Simulation summary

rhombohedral Bi2V3 in R-3m
functional: SCAN
computed electronic band gap: 0.00 eV

orthorhombic ordered Hf0.5Zr0.25Ti0.25O2 (010) surface in Cmm2, film thickness 3.4 Å
functional: DFT (PBE)
computed electronic band gap: 0.00 eV

trigonal AlBP2 (11-20) surface in P3m1, film thickness 3.5 Å
functional: DFT (PBE)
computed electronic band gap: 1.18 eV

GeTe, (11-20) film, about 13 Å thick, with Pb for the outermost Ge
functional: PBE0@PBE
computed electronic band gap: 1.47 eV

rutile-type O2Zr (100) surface, film thickness 9.8 Å
functional: HSE06@PBE
computed electronic band gap: 5.88 eV
experimental value: bulk O2Zr (P21/c): band gap = 5.5 eV

WMoO6 in Pm
functional: PBE0@PBE
computed electronic band gap: 3.73 eV

TaAsBr in R3m, sheet, 2 layers
functional: DFT-LDA
computed electronic band gap: 0.00 eV

h-MgO
functional: HSE06 hybrid DFT
computed electronic band gap: 4.87 eV
experimental value: MgO (cubic, Fm-3m): band gap = 7.5 eV

half-Heusler GeHfPt
functional: HSE06 hybrid DFT
computed electronic band gap: 1.56 eV

trigonal CN2Ta2V in P3m1
functional: SCAN
computed electronic band gap: 0.00 eV

akimotoite (MgO3Si), (11-20) surface plane, film thickness 4.8 Å
functional: DFT (PBE)
computed electronic band gap: 3.61 eV
experimental value: bulk MgO3Si (enstatite, Pbca): band gap = 8.8 eV (300 K, normal-incidence specular reflectance)

MgCd3, (0001) film, about 10 Å thick, with Sc for the outermost Mg
functional: DFT (PBEsol)
computed electronic band gap: 0.00 eV

Al5InS2Se4, isolated sheet
functional: HSE06@PBE
computed electronic band gap: 2.71 eV

trigonal Te (10-11) surface in P3_121, film thickness 12.8 Å
functional: HSE06+D3(BJ)
computed electronic band gap: 0.00 eV
experimental value: bulk Te (P3121): band gap = 0.33 eV

rhombohedral Bi2Se3 in R-3m, sheet, 1 layer
functional: DFT-LDA
computed electronic band gap: 0.81 eV
experimental value: Bi2Se3 (tetradymite-type, 2 quintuple layers, R-3m): optical gap = 0.8 eV (few layers, film, 2 layers, optical absorption)

CrB-type CaSi (001) surface, film thickness 3.9 Å
functional: r2SCAN+D3(BJ)
computed electronic band gap: 0.00 eV

monoclinic BaO3Te in P2_1/m
functional: HSE06@PBE
computed electronic band gap: 3.87 eV
experimental value: optical gap = 3.8 eV (from a Tauc plot for direct transitions, at an unstated temperature, by diffuse reflectance, on a powder)

Sc3InAlN5 in Cm
functional: r2SCAN meta-GGA
computed electronic band gap: 1.66 eV

HfTiO4 in P21212, (010) surface, 10.1 Å film
functional: HSE06 hybrid DFT
computed electronic band gap: 4.41 eV
experimental value: HfTiO4 (orthorhombic, Pbcn): optical gap = 3.42 eV (film, annealed, indirect allowed transition, XPS Hf:Ti 0.38:0.62, optical absorption)

orthorhombic ordered Sn0.5Si0.25Ge0.25O2 in Immm
functional: vdW-DF-cx
computed electronic band gap: 1.22 eV

orthorhombic Ge5Sn (010) surface in Imm2, d_slab = 12.4 Å, hydrogen termination
functional: DFT (PBEsol)
computed electronic band gap: 0.23 eV

SnPtS4 in C2/m, sheet, 1 layer
functional: HSE06 hybrid DFT
computed electronic band gap: 2.15 eV

monoclinic PtSSe3Sn in C2/m, isolated sheet, 2 ML
functional: HSE06@PBE
computed electronic band gap: 1.15 eV

rhombohedral ordered LiTa0.5Nb0.5O3 in R3
functional: HSE06@PBE
computed electronic band gap: 5.50 eV